Computed values

PBEsol gives tantalum disilicide (TaSi<sub>2</sub>) (I4/mmm, No. 139) a lowest q = 0 optical phonon frequency ν<sub>opt</sub> (minus sign if imaginary) of 269.1 1/cm.

PBEsol predicts that CdZnSi2O6 (R3) has a m<sub>e</sub>* of 0.32 m_e.

PET-OMAD-S (machine-learned potential) gives sodium aluminate (NaAlO<sub>2</sub>) (Fd-3m, No. 227) an atomic volume of 15.8 Å^3/atom.

PBEsol gives ordered Ge<sub>1.5</sub>Si<sub>1.5</sub>N<sub>4</sub> (C2, No. 5) (-4.5% strain along [001], no Poisson relaxation) a m<sub>e</sub>* of 0.54 m_e.

PBE gives TaGe (P63/mmc) an atomic volume of 22.2 Å^3/atom.

PBEsol gives LiAuCuAl (F-43m, No. 216) a cell length a of 6.020 angstrom, a crystallographic density D<sub>x</sub> of 8.966 g/cm3 and an avg. NN distance r<sub>NN</sub> of 2.607 angstrom.

HSE06 gives ordered Hf<sub>0.5</sub>Ti<sub>0.5</sub>O<sub>2</sub> (I-4m2, No. 119) (at 10 GPa) a calculated lowest direct band-gap energy E<sub>dir</sub> of 4.197 eV.

revPBE predicts that B<sub>2</sub>S<sub>2</sub>Te (I4<sub>1</sub>md, No. 109) (-3.6% strain along [110], no Poisson relaxation) has a calculated bandgap energy of 1.65 eV.

PBE+D3(BJ) predicts that ordered Cu<sub>3</sub>P<sub>1.5</sub>As<sub>0.5</sub> (R-3m, No. 166) (remark: doubtful: it includes the strain energy of another functional's geometry) has a heat of formation of 0.16 eV atom⁻¹.

LDA predicts that vanadium monoselenide (VSe) (Fm-3m, No. 225) (remark: not the ground state) has an atomic volume of 17.0 Å^3/atom. Experimentally, VSe (P63/mmc) has a volume of 16.59 Å³/atom (diffraction).

PBE predicts that ordered In<sub>0.5</sub>Ga<sub>0.5</sub>AlO<sub>3</sub> (R3, No. 146) (remark: without LO-TO splitting) has a highest-frequency Γ mode without LO–TO splitting of 665 1/cm.

PET-MAD-S 1.6 (machine-learned potential) predicts that MgAg<sub>4</sub>Sb<sub>2</sub> (R-3m, No. 166) has an atomic volume of 21.0 Å^3/atom.

PBE+D3(BJ) gives P<sub>2</sub>OSe<sub>2</sub> (P4/nmm, No. 129) (with the lattice vectors of As<sub>2</sub>OSe<sub>2</sub>) an avg. NN distance r<sub>NN</sub> of 2.281 angstrom and a mean first-shell distance ⟨R⟩ for the P site of 2.368 angstrom.

PBE+D3(BJ) predicts that ordered W<sub>0.75</sub>Mo<sub>0.25</sub>Se<sub>1.5</sub>Te<sub>0.5</sub> (P3m1, No. 156) (+0.75% isotropic strain within the (0001) plane) has an atomic volume of 21.1 Å^3/atom.

LDA predicts that ordered Sr<sub>0.5</sub>Ca<sub>0.5</sub>O (R-3m, No. 166) has a single-crystal elastic constant C33 of 206.6 GPa, a single-crystal elastic constant C44 of 80.18 GPa, a Poisson's ratio (Voigt–Reuss–Hill average) of 0.239, a polycrystalline longitudinal elastic wave velocity v<sub>l</sub> of 6.845 km s⁻¹, a v<sub>t</sub> (polycrystal) of 4.007 km s⁻¹ and a θ<sub>D</sub> from the mean sound velocity of 539.7 K.

SevenNet-0 (machine-learned potential) predicts that Sr2PbZrO6 (Fm-3m) (at 5 GPa) has an atomic volume of 14.7 Å^3/atom.

r2SCAN predicts that CdGeSTe (R3m, No. 160) (remark: doubtful) has a c-axis length of 20.91 angstrom.

r2SCAN predicts that AgCu2In (Pm) has a calculated bandgap energy of 0.00 eV.

r2SCAN+D3(BJ) gives NdAuSn (P6<sub>3</sub>mc, No. 186) a net spin moment of 1.12 Bohr magnetons per atom.

HSE06@PBE gives Na2TaNbO6 (P4/mmm) (-4.5% uniaxial strain along [100]) a calculated bandgap energy of 3.62 eV.

PBE predicts that Ag<sub>3</sub>NbS<sub>4</sub> (P-43m, No. 215) has an atomic volume of 27.8 Å^3/atom.

LDA predicts that HfMo<sub>2</sub>N<sub>3</sub> (P-3m1, No. 164) has a near-Fermi-level density of states (DOS, window half-width ≈ 0.2 eV) of 0.490 states/eV per atom.

PBEsol predicts that Hf<sub>2</sub>Zr<sub>2</sub>C<sub>3</sub>N (R-3m, No. 166) has a near-Fermi-level density of states (DOS, window half-width ≈ 0.2 eV) of 0.159 states/eV per atom.

PBEsol gives Au<sub>3</sub>CdPb (P3m1, No. 156) a near-Fermi-level density of states (DOS, window half-width ≈ 0.2 eV) of 0.292 states/eV per atom, a single-crystal elastic constant C11 of 112.8 GPa, a single-crystal elastic constant C12 of 99.26 GPa, a single-crystal elastic constant C13 of 68.18 GPa, a single-crystal elastic constant C33 of 119.9 GPa and a single-crystal elastic constant C44 of 20.19 GPa.

MACE-MPA-0 (machine-learned potential) predicts that Ga4Al2N5P (P3m1) has an isotropic shear modulus μ (Hill approximation) of 70.38 GPa, a polycrystalline Young's modulus (Hill) of 178.6 GPa, a single-crystal elastic constant C11 of 225.5 GPa, a single-crystal elastic constant C12 of 77.94 GPa, a single-crystal elastic constant C13 of 71.39 GPa and a single-crystal elastic constant C33 of 268.9 GPa.

rVV10 gives NbMo<sub>2</sub>WSe<sub>8</sub> (Pmm2, No. 25) (-0.75% isotropic strain within the (010) plane) a near-Fermi-level density of states (DOS, window half-width ≈ 0.4 eV) of 0.374 states/eV per atom, a strain energy of 1.458 meV atom⁻¹ and a half-trace of the in-plane stress tensor (compression negative) of -1.463 GPa.

SevenNet-0+D3(BJ) (machine-learned potential) predicts that Hg3PO4Br (P213) has a heat of formation of -1.19 eV atom⁻¹.

MACE-MPA-0+D3(BJ) (machine-learned potential) gives ordered Ba<sub>0.5</sub>Sr<sub>0.5</sub>ZrO<sub>3</sub> (P4/mmm, No. 123) (ε_[001] = +0.8%, uniaxial) a strain energy of 0.823 meV atom⁻¹ and a σ<sub>uniaxial</sub> (tensile > 0) of 2.185 GPa.

SevenNet-0 (machine-learned potential) predicts that wurtzite ZnS (P63mc) has a single-crystal elastic constant C44 of 26.81 GPa, a Poisson's ratio (Voigt–Reuss–Hill average) of 0.309, a polycrystalline longitudinal elastic wave velocity v<sub>l</sub> of 5.261 km s⁻¹, a v<sub>t</sub> (polycrystal) of 2.764 km s⁻¹ and a θ<sub>D</sub> from the mean sound velocity of 337.6 K. When it is measured, the C44 is 28.6 GPa and the Poisson's ratio is 0.31 (single crystal). When ZnS (F-43m) is measured, the transverse speed of sound is 2.78 km/s (from the shear modulus and density). When ZnS (phase not stated) is measured, the longitudinal speed of sound is 5.51 km/s. When ZnS (zincblende, F-43m) is measured, the Debye temperature is 315 K.

revTPSS predicts that HfZr<sub>2</sub>MoC<sub>2</sub>N<sub>2</sub> (Cm, No. 8) has a near-Fermi-level density of states (DOS, window half-width ≈ 0.2 eV) of 0.487 states/eV per atom.

PBE gives ordered Mg<sub>0.2</sub>Cd<sub>0.4</sub>Zn<sub>0.4</sub>O (C2/m, No. 12) (ε_[100] = -2.25%, uniaxial) a m<sub>e</sub>* of 0.16 m_e.

rev-vdW-DF2 gives Ag2PbSbI (P3m1) a directional harmonic mean hole mass ⟨1/m<sub>h</sub>*⟩⁻¹ of 0.279 m_e, an isotropic shear modulus μ (Hill approximation) of 6.71 GPa, a polycrystalline Young's modulus (Hill) of 18.87 GPa, a single-crystal elastic constant C11 of 49.84 GPa and a single-crystal elastic constant C12 of 26.49 GPa.